[HSE06+SOC] germanium monoselenide [R-3m]: intrinsic S_aa(300 K) = -282 μV K⁻¹, intrinsic S_aa(600 K) = -155 μV K⁻¹, intrinsic S_aa(900 K) = -114 μV K⁻¹, Seebeck coefficient S_c of the undoped material at 300 K = 17 μV K⁻¹, Seebeck coefficient S_c of the undoped material at 600 K = -12 μV K⁻¹, Seebeck coefficient S_c of the undoped material at 900 K = -22 μV K⁻¹
[r2SCAN+SOC] AgCuIn2S4 [I-4] (remark: The undoped crystal's own electrons and holes change the coefficient by 10 μV/K or more up to 10¹⁹ per cm³ at 600 K and up to 10¹⁹ at 900 K, and the second set's often at heavier doping and lower temperature too. Those values, of which some even have their sign reversed, hang on the gap, and on giving electrons and holes the same relaxation time. r2SCAN usually makes a gap too narrow. HSE06 gives these bands a gap of 1.26 eV): intrinsic carrier concentration at 300 K = 1.4e+15 cm^-3, intrinsic carrier concentration at 600 K = 3.4e+17 cm^-3, intrinsic carrier concentration at 900 K = 3e+18 cm^-3
[HSE06+SOC] B2BaGeSe6 [P1], holes: peak τ-scaled power factor σS²/τ at 300 K = 13 ×10¹⁰ W/(m K² s), peak τ-scaled power factor σS²/τ at 600 K = 25 ×10¹⁰ W/(m K² s), peak τ-scaled power factor σS²/τ at 900 K = 29 ×10¹⁰ W/(m K² s)
[r2SCAN+SOC] As2CaCd2 [P-3m1] (remark: The undoped crystal's own electrons and holes change the coefficient by 10 μV/K or more up to 10¹⁸ per cm³ at 900 K, and the second set's often at heavier doping and lower temperature too. Those values hang on the gap, and on giving electrons and holes the same relaxation time. r2SCAN usually makes a gap too narrow. HSE06 gives these bands a gap of 0.87 eV): intrinsic carrier concentration at 600 K = 1.2e+16 cm^-3, intrinsic carrier concentration at 900 K = 2.8e+17 cm^-3
[r²SCAN] Cd3Mg2S4Te [I-4m2]: n (E ⊥ c) = 2.291, n (E ∥ c) = 2.246
[r²SCAN] trilithium tantalate [P2/c]: calculated energy gap = 5.03 eV; vs experiment: Li3TaO4 (alloy, Fm-3m): band gap = 4.65 eV
[r²SCAN] As6Ir7Mg4 [Im-3m]: plasma frequency ω_p = 2.7 eV, rms electron speed at E_F = 0.35 ×10⁶ m/s, N(E_F) for both spins = 0.35 per eV per atom, electron-phonon coupling parameter λ_ep = 0.63, transport EPC parameter = 0.65, λ_tr-weighted median phonon energy = 13 meV
[HSE] AlBi2CoO6 [R3]: electronic dielectric constant = 6.06, RI = 2.46, birefringence Δn = 0.057, optical reflectivity at photon energies below E_g = 0.178, electronic polarizability α_e = 16.6 Å³ per formula unit